Computed values

trigonal CoCuAl₃ in P3m1; SevenNet-l3i5 (machine-learned potential); K0 132 GPa
tetragonal BaCu₂O₂ in I4₁/amd; PBEsol; enthalpy of formation -1.37 eV atom⁻¹
3R-molybdenum(IV) sulfide; SevenNet-l3i5+D3(BJ) (machine-learned potential); cell volume per atom 17.3 Å3/atom; vs lab value: volume 17.68 Å³/atom (diffraction)
tetragonal ordered Mg₀.₂Zn₀.₈S (1 0 0) surface in I-4, 12.8 Å slab; PBEsol; ionisation energy 6.06 eV
zinc-blende gallium bismuthide, Ti at the Ga position, 1 of 16 replaced; PBE; density of states N(E) averaged over approximately EF ± 0.4 eV 0.225 states/eV per atom; degree of spin polarisation around EF 33.99 %
Ti2VS4Se2 in P3m1, I substituting for Se (site 2 of 2), 1 in 8; r2SCAN+D3(BJ); density of states N(E) averaged over approximately EF ± 0.4 eV 0.353 states/eV per atom; degree of spin polarisation around EF 39.28 %; cell spin magnetic moment 4.537 μ_B; maximum site-projected spin moment 1.210 μ_B
rhombohedral ordered GaAs₀.₂Sb₀.₈ in R3m, Te at the Sb position (site 1 of 4), with 6.25% tellurium; PBE; density of states N(E) averaged over approximately EF ± 0.4 eV 0.086 states/eV per atom
GeSi2C2Sn in P3m1, (11-20) surface, 3.5 Å film; PBE; E_vac − E_CBM 4.07 eV
monoclinic YTaO₄ (yttrium tantalate) in P2₁/c, (0 0 1) facet, 11.3 Å slab; PBE; surface energy 0.98 J/m^2
orthorhombic BaSrCuO₃ (0 1 0) surface in Imm2, 6.0 Å slab; SevenNet-l3i5 (machine-learned potential); surface energy 0.82 J/m^2
trigonal MgCdZnO₃ in P3m1; PBEsol; electron effective mass 0.13 m₀
trigonal ZrSSe in P3m1, nanosheet, 1 monolayer; PBE+D3(BJ); electron effective mass 0.41 m₀
monoclinic LiSbSe₂ (0 1 0) surface in Cm, 11.4 Å slab; HSE06@PBE; theoretical energy gap 1.12 eV
trigonal ordered In₀.₅Ga₀.₂₅Al₀.₂₅P in P3m1, neutral Ga interstitial, 32-atom simulation cell; PBEsol; largest displacement of a host atom 2.778 angstrom
Nb2SeS3Br4 in Cm; SCAN; electron effective mass 1.30 m₀
ordered AsSbSe₀.₅Te₂S₀.₅, nanosheet; PBEsol; average nearest-neighbor distance 2.730 angstrom; thickness t measured between outermost atomic centres 7.040 angstrom; lattice parameter a 4.014 angstrom; b lattice parameter 6.994 angstrom; average distance d_avg from Te to the 3 nearest atoms 2.951 angstrom; average distance d_avg from S to the 3 nearest atoms 2.611 angstrom
orthorhombic BN (boron nitride) in Fmm2, neutral H interstitial, 24-atom simulation cell, B-rich chemical potentials; r2SCAN+rVV10 (remark: doubtful: it includes the strain energy of another functional's geometry); formation energy 3.42 eV
tetragonal ordered SrZr₀.₅Ti₀.₅O₃ (1 0 0) surface in I4/m, 11.2 Å slab; PBEsol; E_vac − E_CBM 3.16 eV
Pt3Te2 in I4/mmm, sheet, 1 layer; rev-vdW-DF2; work function Φ 3.43 eV
antifluorite Mg2Sn in Fm-3m, (111) surface, 3.9 Å film; r2SCAN+rVV10 (remark: doubtful: it includes the strain energy of another functional's geometry); surface energy 0.64 J/m^2
PtAgCuZn, (110)-oriented slab, ≈9-Å-thick layer with the outermost Ag substituted by Cd, indices in the ordered crystal's lattice basis; PBEsol; work function Φ 4.71 eV
orthorhombic SiSe₂ (silicon diselenide) in Ibam, neutral Si vacancy, 36-atom simulation cell; HSE06; theoretical largest gap near EF 2.176 eV; theoretical HOMO-LUMO gap 2.176 eV; vs lab value: undoped SiSe2 (phase not stated): band gap 2.4 eV
trigonal W₂Mo (10-10) surface in P-3m1, 11.5 Å slab; MACE-MPA-0 (machine-learned potential); surface energy 3.64 J/m^2
A15 V₃Al, Si at the Al position, 1 of 8 replaced; PBE; lattice parameter a 4.804 angstrom; average of the 12 shortest interatomic distances from the doping site 2.623 angstrom; ΔV_atom/V_atom -0.800 %
B2 CoTi in Pm-3m, (110) surface, 8.4 Å film; vdW-DF2; work function Φ 3.73 eV
rhombohedral ordered In₀.₅Al₀.₅P₀.₅As₀.₅ (11-20) surface in R3m, 6.2 Å slab; HSE06@PBE; theoretical min. direct gap 1.142 eV
orthorhombic Ga₃PAsSb (1 0 0) surface in Imm2, 10.1 Å slab; LDA; average nearest-neighbor distance 2.411 angstrom; height difference between the highest and lowest nuclei in the film 8.899 angstrom; smallest interatomic separation 2.310 angstrom
trigonal ordered PtS₀.₆Se₁.₄ in P3m1, Br at the Se position (site 5 of 7), with 14.3% bromine; rev-vdW-DF2; lattice parameter a 3.718 angstrom; unit-cell edge length c 25.27 angstrom; average of the 3 shortest interatomic distances from the doping site 2.749 angstrom; ΔV_atom/V_atom 1.663 %
fluorite cadmium(II) fluoride (1 1 0) surface, 5.8 Å slab; PBE; average nearest-neighbor distance 2.325 angstrom; height difference between the highest and lowest nuclei in the film 3.922 angstrom; smallest interatomic separation 2.305 angstrom
monoclinic SnPb₃Ge₄Si₄ in Cm; MACE-MPA-0 (machine-learned potential); K0 51 GPa
GeSb₂Se₄, nanosheet; r2SCAN+rVV10 (remark: doubtful); ionisation energy 4.95 eV
gray As in R-3m, sheet, 1 layer; rev-vdW-DF2; E_vac − E_CBM 3.97 eV